Within GGA-PBEsol, silver gallium ditelluride (Aem2, No. 39) is found to have an energy relative to the I-42d order of 30.19 meV/atom.
gamma′-Fe₄C (+0.8% uniaxial strain along [110]) was studied in PET-OMat-S (machine-learned potential), where its energy relative to the unstrained cell equals 0.214 meV/atom and its uniaxial stress, positive in tension equals 0.810 GPa.
Within CHGNet 0.3.0 (machine-learned potential), W4GaAlC2 (P-6m2) is found to have a volume of 13.4 Å³ per atom.
Sc2PBr (P4/mmm) was studied in GGA-PBEsol, where its volume equals 18.0 Å³ per atom.
Na2CaSnO4 (C2/m) (-0.8% biaxial strain in the (010) plane) was studied in GGA-PBEsol, where its volume equals 12.6 Å³ per atom.
Within MACE-MPA-0 (machine-learned potential), Ca2GeO4 (P21/c) is found to have a lowest optical phonon at the zone centre (negative if imaginary) of 59.62 cm⁻¹.
Within GGA-PBEsol, InBP₂ (R3m, No. 160) is found to have a lattice constant a of 3.626 Å, a lattice constant c of 18.79 Å, a density of 4.367 g/cm³, a mean distance to the nearest neighbour of 2.117 Å, a shortest distance from B to its first shell of neighbours of 1.933 Å and a longest distance from B to its first shell of neighbours of 2.174 Å.
Experiment gives PtTi (Pm-3m) a = 3.192 Å (diffraction). B2 PtTi was studied in GGA-PBE, where its density equals 12.56 g/cm³, its mean distance to the nearest neighbour equals 2.753 Å, its lattice constant a equals 3.179 Å and its mean distance from the Pt site to its 8 nearest neighbours equals 2.753 Å.
Within PET-OMAD-S (machine-learned potential), spinel MgGa2O4 (Fd-3m) (+2% biaxial strain in the (001) plane) is found to have an energy relative to the unstrained cell of 4.814 meV/atom and a mean in-plane stress, positive in tension of 3.523 GPa.
Within r²SCAN+D3(BJ), CdSn3O4 (Pmm2) (at 3 GPa) (remark: doubtful) is found to have a density of states within about 0.2 eV of the Fermi level of 0.080 states/eV per atom.
Pd3Cu (Cmmm) (+1.6% biaxial strain in the (001) plane, other dimensions held) was studied in GGA-PBE (remark: doubtful), where its energy relative to the unstrained cell equals 7.904 meV/atom.
Measurements on unstrained SnO2 (P42/mnm) find a volume of 11.91 Å³/atom (diffraction). Within LDA, alpha-PbO2-type tin(IV) oxide (+2% biaxial strain in the (010) plane) is found to have a volume of 12.1 Å³ per atom.
As measured, unstrained Al2SiO5 (kyanite, P-1) has a band gap of 9.4 eV (300 K, normal-incidence specular reflectance). kyanite (Al₂SiO₅) (+1.5% uniaxial strain along [001]) was studied in GGA-PBEsol, where its calculated smallest direct gap equals 5.556 eV.
WTa3Se5Te3 (P3m1) was studied in GGA-PBE, where its calculated band gap equals 0.00 eV.
Within GFN1-xTB (tight binding), AlB₃N₄ (Imm2, No. 44) (remark: doubtful: it relaxed to a cell whose proportions differ from the given one's by over 8%) is found to have a volume of 11.6 Å³ per atom.
ordered Hg₀.₅Zn₀.₅S (P3m1, No. 156) (-3% uniaxial strain along [11-20]) was studied in GGA-PBEsol (remark: without LO-TO splitting), where its highest zone-center phonon frequency equals 329 cm⁻¹.